Calculated properties

We ran r2SCAN+rVV10 on a neutral Pb vacancy in PbPdO2 (Imma) (32-atom cell) and found that its density of states within about 0.4 eV of the Fermi level is 0.328 states/eV per atom.

We ran BEEF-vdW on Ti2Ag (I4/mmm) and found that its density of states within about 0.4 eV of the Fermi level is 0.875 states/eV per atom.

We ran r2SCAN+D3(BJ) on an iodine dopant on a tellurium site (site 2 of 2) in SnY3Te2 (C2/c, no. 15) (1 out of 12) and found that its density of states within about 0.4 eV of the Fermi level is 0.341 states/eV per atom.

We ran DFT-r2SCAN on an iron dopant on a tantalum site (site 2 of 2) in 4H(b)-tantalum diselenide (1 out of 12) and found that its density of states within about 0.4 eV of the Fermi level is 0.416 states/eV per atom.

We ran DFT-HSE06 on Sn4Rh4Ba3 (I-42m, no. 121) and found that its density of states within about 0.4 eV of the Fermi level is 0.443 states/eV per atom.

When W substituting for Hf in MgHfZrZn (P4mm) (1 in 8) is calculated with BLYP, the density of states within about 0.4 eV of the Fermi level is 0.761 states/eV per atom.

When Sc2CS (R-3m, no. 166) is calculated with DFT-HSE06, the density of states within about 0.4 eV of the Fermi level is 0.016 states/eV per atom.

When SnGeIn4Te8 (P2/m, no. 10) is calculated with r2SCAN+rVV10, the density of states within about 0.4 eV of the Fermi level is 0.252 states/eV per atom and the energy of mixing from GeIn2Te4 and SnIn2Te4 in the R-3m structure is 0.582 meV/atom.

When a neutral zirconium monovacancy in Rh2MnZr (P4/mmm, no. 123) (32 atoms/cell) is calculated with r2SCAN+rVV10 (remark: not the ground state), the density of states within about 0.4 eV of the Fermi level is 0.363 states/eV per atom, the spin polarisation near the Fermi level is 4.49 %, the net spin moment of the cell is 38.62 μB and the largest spin moment on one atom is 4.189 μB.

We ran rev-vdW-DF2 on Lu substituting for Sc in Ca2ScPd3As4 (P-4m2) (1 in 4) and found that its density of states within about 0.4 eV of the Fermi level is 0.381 states/eV per atom.

When iron tellurate (P42/mnm, no. 136) is calculated with DFT-r2SCAN, the density of states within about 0.4 eV of the Fermi level is 0.061 states/eV per atom, the spin polarisation near the Fermi level is 11.83 % and the largest spin moment on one atom is 4.174 μB. When it is measured, the ordered moment is 4.19 μB (powder, for Fe, 4.2 K, neutron diffraction).

We ran DFT-PBEsol on a magnesium dopant on a titanium site in γ-CuTi-type AgTi (1 out of 16) and found that its density of states within about 0.4 eV of the Fermi level is 0.619 states/eV per atom.

We ran BEEF-vdW on a neutral gold monovacancy in SnAuPd2 (P4/mmm, no. 123) (32 atoms/cell) and found that its density of states within about 0.4 eV of the Fermi level is 0.483 states/eV per atom.

We ran DFT-r2SCAN on TaNb3Ti2C6 (C2/m) and found that its density of states within about 0.4 eV of the Fermi level is 0.318 states/eV per atom.

We ran DFT (LDA) on Cd substituting for Ca in Ca2Pd6As3 (P31m) (1 in 6) and found that its density of states within about 0.4 eV of the Fermi level is 0.376 states/eV per atom.

When fcc iron (Fm-3m, no. 225) is calculated with BEEF-vdW, the density of states within about 0.4 eV of the Fermi level is 1.172 states/eV per atom, the spin polarisation near the Fermi level is -66.74 % and the largest spin moment on one atom is 2.635 μB. Experiment gives it an ordered moment of 0.7 μB (fcc, for Fe, metastable fcc phase).

When Li substituting for Pd (site 2 of 3) in Y2Pd4CuGa3 (C222) (1 in 12) is calculated with DFT-PBEsol (remark: doubtful: it relaxed to a cell whose proportions differ from the given one's by over 8%), the density of states within about 0.4 eV of the Fermi level is 0.529 states/eV per atom.

We ran DFT-r2SCAN on a neutral zirconium monovacancy in Ti3Zr3GeSi2 (P31m, no. 157) (27 atoms/cell) and found that its density of states within about 0.4 eV of the Fermi level is 0.763 states/eV per atom.

We ran DFT-PBEsol on Al3GaPd4La2 (C222, no. 21) and found that its density of states within about 0.4 eV of the Fermi level is 0.669 states/eV per atom.

We ran r2SCAN-L on a tantalum dopant on a titanium site in Cu4PtTi (F-43m, no. 216) (1 out of 4) and found that its density of states within about 0.4 eV of the Fermi level is 0.481 states/eV per atom.

When a zirconium dopant on a niobium site in NiRu2Nb (P4/mmm, no. 123) (1 out of 8) is calculated with DFT-PBEsol, the density of states within about 0.4 eV of the Fermi level is 0.856 states/eV per atom.

When a gold dopant on a platinum site (site 1 of 2) in AlPt3 (I4/mcm, no. 140) (1 out of 24) is calculated with DFT-HSE06, the density of states within about 0.4 eV of the Fermi level is 0.387 states/eV per atom.

When CoRuMnSi (F-43m, no. 216) is calculated with DFT-PBEsol, the density of states within about 0.4 eV of the Fermi level is 0.568 states/eV per atom, the spin polarisation near the Fermi level is 87.74 % and the largest spin moment on one atom is 2.887 μB.

When a tantalum dopant on a zirconium site in Ni2Zr2GeSb (Fdd2, no. 43) (1 out of 8) is calculated with DFT-HSE06, the density of states within about 0.4 eV of the Fermi level is 0.342 states/eV per atom.

When TaMo15 (Pm-3m) is calculated with DFT-PBEsol, the density of states within about 0.4 eV of the Fermi level is 0.604 states/eV per atom.

We ran DFT-HSE06 on Ni6Co6W2NbTa (Imm2, no. 44) and found that its density of states within about 0.4 eV of the Fermi level is 0.354 states/eV per atom.

We ran DFT-PBEsol on a manganese dopant on an iridium site in Al3IrMg2 (R-3m, no. 166) (1 out of 8) and found that its density of states within about 0.4 eV of the Fermi level is 0.387 states/eV per atom, its spin polarisation near the Fermi level is -2.42 %, its net spin moment of the cell is 1.734 μB and its largest spin moment on one atom is 2.041 μB.

When Pb substituting for In (site 3 of 7) in In7N3P3As (Cm) (1 in 14) is calculated with DFT-HSE06, the density of states within about 0.4 eV of the Fermi level is 0.112 states/eV per atom.

We ran DFT-r2SCAN on a neutral yttrium monovacancy (8-fold site) in Y5Sb3 (P63/mcm, no. 193) (32 atoms/cell) and found that its density of states within about 0.4 eV of the Fermi level is 0.691 states/eV per atom.

We ran DFT-HSE06 on a tin dopant on a titanium site in titanium monosulfide (P-6m2, no. 187) (1 out of 18) and found that its density of states within about 0.4 eV of the Fermi level is 0.181 states/eV per atom.

When Au6La5Sr (C2/m, no. 12) is calculated with WC, the density of states within about 0.4 eV of the Fermi level is 0.843 states/eV per atom.

We ran rVV10 on an arsenic dopant on a phosphorus site in Zr5P2S4 (R-3m, no. 166) (1 out of 6) and found that its density of states within about 0.4 eV of the Fermi level is 0.391 states/eV per atom.